According to PBEsol, β-yttrium disilicate (space group No. 12) (-3% biaxial strain in (100), no Poisson relaxation) has an energy relative to the unstrained cell of 22.47 meV/atom and a mean in-plane stress, positive in tension of -9.457 GPa.
According to LDA, rhombohedral NiClI (space group No. 160) (at a pressure of 2 GPa) has a lowest optical phonon at the zone centre (negative if imaginary) of 120.3 cm⁻¹.
According to r2SCAN, monoclinic HfZr2Ti3N6 (space group No. 8) (biaxially strained by +3% in the (001) plane) has a density of states within about 0.4 eV of the Fermi level of 0.401 states/eV per atom, an energy relative to the unstrained cell of 32.18 meV/atom and a mean in-plane stress, positive in tension of 15.26 GPa.
According to PBE, monoclinic TiRuO4 (space group No. 14) (biaxially strained by +2% in the (010) plane) has a calculated band gap of 0.00 eV.
According to PET-MAD-S 1.6 (machine-learned potential), rhombohedral NaLuSe2 (space group No. 166) has a volume of 24.4 Å³/atom.
At the LDA level, tetragonal Na2MnGeS4 (space group No. 121) (-3.6% biaxial strain in (110), no Poisson relaxation) shows a largest spin moment on one atom of 4.487 μB.
According to r2SCAN, trigonal TaSbI (space group No. 156) has a density of states within about 0.2 eV of the Fermi level of 0.649 states/eV per atom and a mean Fermi velocity of 4.509 10⁵ m/s.
At the PBEsol level, orthorhombic MgCdZn2S4 (space group No. 38) (biaxially strained by +3.6% in the (010) plane) shows a volume of 22.3 Å³/atom.
At the PBE level, cubic In4SbP3 (space group No. 215) (remark: doubtful; without LO-TO splitting) shows a top optical phonon of 284 cm-1.
According to PBE, GeSi2O6 (space group C222) (at 6 GPa) has a longest distance from Si to its first shell of neighbours of 1.623 Å and a change in volume of -4.997 %.
According to PBEsol, rock-salt silver bromide (space group No. 225) (biaxially strained by +0.5% in the (111) plane) has a lattice constant a of 5.679 Å, a density of 6.811 g/cm³, a mean distance to the nearest neighbour of 2.839 Å, a shortest distance from Ag to its first shell of neighbours of 2.839 Å, a longest distance from Ag to its first shell of neighbours of 2.839 Å and a strain normal to the (111) plane of -0.776 %. Measurements on unstrained AgBr (face centered cubic, Fm-3m) find a density of 6.47 g/cm³. Measurements on unstrained AgBr (fcc, Fm-3m) find a = 5.774 Å.
At the PBE+U level, orthorhombic SrLa3Ni2O8 (space group No. 38) shows a volume of 13.5 Å³/atom.
According to PET-OMat-S (machine-learned potential), Ge3Si3N8 (space group Pm) (-1.5% biaxial strain in the (100) plane) has an energy relative to the unstrained cell of 6.235 meV/atom and a mean in-plane stress, positive in tension of -5.801 GPa.
At the SCAN level, orthorhombic Fe2Co3Pt (space group No. 65) shows a calculated band gap of 0.00 eV.
According to rSCAN, rhombohedral Li2MnTa3O8 (space group No. 160) (uniaxial strain ε = +2% along [0001]) has a density of states within about 0.4 eV of the Fermi level of 0.271 states/eV per atom, a spin polarisation near the Fermi level of 8.11 % and a largest spin moment on one atom of 4.333 μB.
At the PBE level, tetragonal SrCr2As2 (space group No. 139) (uniaxial strain ε = +3.6% along [001]) shows a mean transverse strain of -1.221 %.
According to LDA, hexagonal WSiC2 (space group No. 186) has a density of states within about 0.2 eV of the Fermi level of 0.358 states/eV per atom.
At the revTPSS level, beta-copper pyrophosphate (space group No. 12) (remark: not the ground state; doubtful: the gap is so narrow that the bands may be crossed or inverted) shows a calculated band gap of 0.12 eV.
According to rev-vdW-DF2, TiNbN2 (space group R-3m) has an energy of formation of -1.60 eV/atom.
At the PBEsol level, orthorhombic lanthanum monogermanide (space group No. 62) shows a volume of 25.9 Å³/atom. As measured, LaGe (Cmcm) has a volume of 26.46 Å³/atom (diffraction).
At the GLLB-SC level, orthorhombic Ge2N2O (space group No. 44) (uniaxial strain ε = -3% along [010]) shows a hole mass (harmonic mean over directions) of 1.537 m_e.
According to r2SCAN, orthorhombic Zr4NbO10 (space group No. 71) has a density of 6.307 g/cm³, a mean distance to the nearest neighbour of 2.184 Å, a lattice constant a of 3.584 Å, a lattice constant b of 5.058 Å, a lattice constant c of 17.94 Å and a mean distance from the Nb site to its 8 nearest neighbours of 2.170 Å.
At the PBE level, tetragonal In2PSb (space group No. 115) shows an energy of formation of -0.14 eV/atom.
According to PBE, tetragonal Li3CuO3 (space group No. 136) (+3% biaxial strain in (001), no Poisson relaxation) (remark: doubtful) has a calculated band gap of 1.05 eV. In experiments on Li3CuO3 (phase not stated), the band gap is 0.88 eV (298 K, n-type).
According to r2SCAN, TiZn (space group R-3m) (remark: doubtful: it includes the strain energy of another functional's geometry) has an energy of formation of -0.03 eV/atom.
At the PET-OMAD-S (machine-learned potential) level, tetragonal CsCaIBr2 (space group No. 123) shows a shear modulus (Hill average) of 9.87 GPa, a Young's modulus (Hill average) of 25.39 GPa, an elastic constant C11 of 46.87 GPa, an elastic constant C12 of 9.22 GPa, an elastic constant C13 of 6.51 GPa and an elastic constant C33 of 40.84 GPa.
At the HSE06 level, a 2D form of nickel dioxide (remark: doubtful: the step to a band edge, which was taken from another method's bands, may not hold here) shows a calculated band gap of 2.93 eV.
At the HSE06 level, cristobalite-like GeSe2 (space group I-42d) (-2.4% uniaxial strain along [100]) shows a calculated band gap of 2.06 eV. When unstrained GeSe2 (amorphous) is measured, the optical gap is 2.1 eV (298 K).
At the LDA level, orthorhombic Ga3PAs2 (space group No. 44) shows a volume of 21.2 Å³/atom.
At the WC level, Hg2MgSe2Te (space group Immm) (remark: without LO-TO splitting) shows a top optical phonon of 226 cm-1.
According to LDA, hexagonal MoSSe (space group No. 187) (biaxially strained by +1% in the (0001) plane) has a lowest optical phonon at the zone centre (negative if imaginary) of 31.57 cm⁻¹.
According to PBE, rhombohedral TaNb4C5 (space group No. 166) (biaxially strained by +3% in the (0001) plane) (remark: doubtful: the k-mesh, or the interpolation on it, may be too coarse) has a density of states within about 0.2 eV of the Fermi level of 0.414 states/eV per atom.